DFT results

We ran r2SCAN on Ta₃TiC₄ (Cmmm) and found that its volume is 10.9 Å³/atom.

When α-aluminium (+2% uniaxial deformation along [001]) is calculated with vdW-DF, the volume is 17.2 Å³/atom. Experimentally, unstrained Al (Fm-3m) has a volume of 16.41 Å³/atom (diffraction).

When hcp elemental ruthenium is calculated with SCAN, the volume is 13.4 Å³/atom. When Ru (P63/mmc) is measured, the volume is 13.55 Å³/atom (diffraction).

We ran PET-OMat-S (machine-learned potential) on zinc blende SiGe and found that its volume is 22.0 Å³/atom.

We ran PW91 on GaAl₂AsSb₂ (I4̄m2) and found that its volume is 27.6 Å³/atom.

We ran PBEsol on Sc₂AlN₃ (Immm) and found that its volume is 10.3 Å³/atom.

When KSbO3 (R-3) is calculated with PET-OMAD-S (machine-learned potential), the volume is 15.5 Å³/atom. Measurements on it find a volume of 15.11 Å³/atom (diffraction).

When SnHgS₂ (P4̄m2) is calculated with PET-OMAD-S (machine-learned potential), the volume is 29.0 Å³/atom.

We ran PBEsol on Hf4Ni4Sn3Ge (P-43m) and found that its volume is 17.8 Å³/atom.

We ran r2SCAN on hcp elemental lithium (P6₃/mmc) (+1.5% uniaxial deformation along [0001]) and found that its volume is 21.3 Å³/atom. When unstrained Li (P63/mmc) is measured, the volume is 21.34 Å³/atom (78 K, diffraction).

When HfZrCAs (P3m1) is calculated with r2SCAN, the volume is 16.2 Å³/atom.

When CsCl-type MgAg is calculated with PBE, the volume is 18.5 Å³/atom. As measured, it has a volume of 16.85 Å³/atom (diffraction).

We ran PBEsol on γ-TiAl (P4/mmm) (-1.5% biaxial strain in the (001) plane) and found that its volume is 15.6 Å³/atom.

When InAl₂BN₄ (P4̄2m) is calculated with PBEsol, the volume is 10.2 Å³/atom.

We ran EAM (force field) on TiAg₃ (P4/mmm) and found that its volume is 17.4 Å³/atom.

When CuPt-ordered In2PAs (R3m) is calculated with PBE, the volume is 27.9 Å³/atom.

When rock salt scandium monoarsenide (Fm3̄m) is calculated with LDA, the volume is 19.2 Å³/atom. Experimentally, ScAs (Fm-3m) has a volume of 20.39 Å³/atom (diffraction).

When zinc blende beryllium monosulfide is calculated with PBE, the volume is 14.6 Å³/atom.

When GaAlN₂ (R3m) (-1% uniaxial deformation along [11̄00]) is calculated with PET-OMAD-S+D3(BJ) (machine-learned potential), the volume is 10.7 Å³/atom.

When C54 titanium disilicide (at 12 gigapascals) is calculated with LDA, the volume is 12.6 Å³/atom. Measurements on TiSi2 (Fddd) at ambient pressure find a volume of 14.14 Å³/atom (diffraction).

When rock-salt PbSe (Fm-3m) is calculated with rSCAN, the volume is 29.4 Å³/atom. When PbSe (Fm-3m) is measured, the volume is 28.67 Å³/atom (298 K, diffraction).

When Sc2GaN3 (I4/mmm) is calculated with PBEsol, the volume is 10.7 Å³/atom.

When B₂NAs (P4̄m2) (-1.5% uniaxial deformation along [110]) is calculated with PET-OMat-S (machine-learned potential), the volume is 9.7 Å³/atom.

When TiNbCN (P4/mmm) is calculated with MACE-MPA-0 (machine-learned potential), the volume is 10.4 Å³/atom.